compound  symmetry  system  method  remark  result  experiment
Mo3TeS2Se3  Cm  -  r2SCAN+rVV10  -  formation energy -0.78 eV/atom  -
Au3Zn  I4/mmm  -  GGA-PBEsol  without LO-TO splitting  highest zone-center phonon frequency 149 cm-1  -
Mg$_{3}$HgS$_{4}$  Cmmm  -  PBE0  -  calculated smallest direct gap 1.795 eV  -
Cd$_{6}$S$_{5}$Se  P$\bar{3}$m1  -  GGA-PBEsol  -  calculated band gap 0.00 eV  -
TaNb$_{3}$V$_{4}$Al$_{4}$  Pmm2  -  r2SCAN+SOC  -  density of states within about 0.4 eV of the Fermi level 0.806 states/eV per atom  -
In$_{4}$GaAsSb$_{4}$  R3m  -  GGA-PBEsol  -  density of states within about 0.2 eV of the Fermi level 0.051 states/eV per atom; shear modulus (Hill average) 22.28 GPa; Young's modulus (Hill average) 57.57 GPa; elastic constant C11 78.71 GPa; elastic constant C12 31.54 GPa; elastic constant C13 26.81 GPa  -
BeZn$_{4}$S$_{4}$Te  R3m  -  r2SCAN meta-GGA  -  formation energy -0.85 eV/atom  -
AuMnSb  P4/nmm  -  GGA-PBEsol  not the ground state  density of states within about 0.2 eV of the Fermi level 0.632 states/eV per atom; spin polarisation near the Fermi level -2.24 %; largest spin moment on one atom 3.156 μB  AuMnSb (F-43m): ordered moment 4.2 μB (for Mn)
Cd$_{3}$Ge$_{3}$S$_{2}$Se$_{2}$Te$_{2}$  Cm  -  optB88-vdW  doubtful: the gap is so narrow that the bands may be crossed or inverted  calculated smallest direct gap 0.505 eV  -
Ni$_{3}$AgAu$_{2}$In$_{6}$  R$\bar{3}$  +4.5% biaxial strain parallel to (0001)  r2SCAN meta-GGA  -  lowest optical phonon at the zone centre (negative if imaginary) 55.04 cm⁻¹  -
Cs2MgGeCl6  Fm-3m  lattice fixed to that of Cs2CdGeCl6  HSE06 hybrid DFT  -  calculated smallest direct gap 4.373 eV  -
B$_{4}$PAsSb$_{2}$  Pmm2  -  r2SCAN meta-GGA  -  lattice constant a 3.501 Å; lattice constant b 3.504 Å; lattice constant c 9.967 Å; density 5.332 g/cm³; mean distance to the nearest neighbour 2.124 Å; shortest distance from P to its first shell of neighbours 2.047 Å  -